HSE06@PBE predicts that WMo3O12 (space group Pm, No. 6) (+1.5% biaxial strain in the (001) plane) has a calculated Eg (direct) of 4.122 eV. PBEsol predicts that zabuyelite (lithium carbonate) (-1.5% biaxial strain in the (100) plane) has a calculated Eg (direct) of 5.189 eV. Experiment gives unstrained Li2CO3 (C2/c) an optical gap of 7.5 eV (roughly, between 7.1 and 7.6 eV by the onset's assumed shape, at 295 K, by reflection electron energy loss spectroscopy). PBE predicts that InSc2AlN4 (space group P-4m2, No. 115) (-2.25% uniaxial strain along [100], other dimensions held) has a calculated Eg (direct) of 1.677 eV. HSE06@PBE predicts that InTeI (space group P21/c, No. 14) (on the lattice of AuTeI) has a calculated Eg (direct) of 1.751 eV. GLLB-SC predicts that CuInW2O8 (space group C2/c, No. 15) has a calculated Eg (direct) of 1.781 eV. GW (G0W0 from PBE) gives PbAlS2F (space group P4/mmm, No. 123) a calculated Eg (direct) of 1.444 eV. HSE06@PBE gives HZO (space group P21/c, No. 14) a calculated Eg (direct) of 5.686 eV. HSE06@PBE gives Cd2Bi2S4IBr (space group Cm, No. 8) a calculated Eg (direct) of 2.546 eV. HSE06@PBE predicts that YBa2TaO6 (space group P4/mmm, No. 123) (at 12 GPa) has a calculated Eg (direct) of 2.303 eV. As measured, YBa2TaO6 (Fm-3m) at ambient pressure has a band gap of 4.6 eV (powder, diffuse reflectance). PBEsol predicts that HfSiC2 (space group P3m1) (-2% uniaxial strain along [0001]) has a calculated Eg (direct) of 1.557 eV. r2SCAN predicts that niobium dioxide (space group I41/a, No. 88) has a calculated Eg (direct) of 0.707 eV. PBEsol+D3(BJ) predicts that 3C-silicon carbide (+3% biaxial strain in the (110) plane) has a calculated Eg (direct) of 4.003 eV. Experiment gives unstrained SiC (cubic, F-43m) a smallest direct gap of 6.0 eV (300 K). r2SCAN gives InSc2N3 (space group C2/m) a calculated Eg (direct) of 1.911 eV. GLLB-SC predicts that SnSiO4 (space group I-4, No. 82) has a calculated Eg (direct) of 6.670 eV. PBEsol0 predicts that Ge3Sn (space group P3m1) (remark: doubtful: the step to a band edge, which was taken from another method's bands, may not hold here) has a calculated Eg (direct) of 0.474 eV. LDA gives LiNbO3-type ZnGeO3 (space group R3c) (+2% biaxial strain in the (10-10) plane) a calculated Eg (direct) of 1.511 eV. r2SCAN predicts that a sheet of GeBiInS4 has a calculated Eg (direct) of 0.985 eV. PBEsol predicts that La2F3Br3 (space group P-6, No. 174) has a calculated Eg (direct) of 3.616 eV. PBE+D3 predicts that cesium hexaiodostannate (space group Fm-3m, No. 225) (+1% biaxial strain in the (110) plane, other dimensions held) has a calculated Eg (direct) of 0.300 eV. r2SCAN gives zirconium titanate (space group Pmmm, No. 47) (+1% uniaxial strain along [001]) a calculated Eg (direct) of 2.264 eV. In the lab, unstrained ZrTiO4 (alloy, Pbcn) shows a band gap of 3.65 eV (diffuse reflectance at room temperature). HSE06 predicts that Rb2P3 (space group Fmmm, No. 69) has a calculated Eg (direct) of 1.376 eV. PBE predicts that SnGeTe2 (space group R3m, No. 160) has a calculated Eg (direct) of 0.268 eV. HSEsol predicts that BaCaSn2O6 (space group P4/mmm, No. 123) (on the lattice of BaCaTi2O6) has a calculated Eg (direct) of 5.640 eV. HSE06@PBE gives magnesia (space group Fm-3m, No. 225) (-1.5% biaxial strain in the (111) plane) a calculated Eg (direct) of 6.727 eV. As measured, unstrained MgO (magnesia, Fm-3m) has a band gap of 7.8 eV.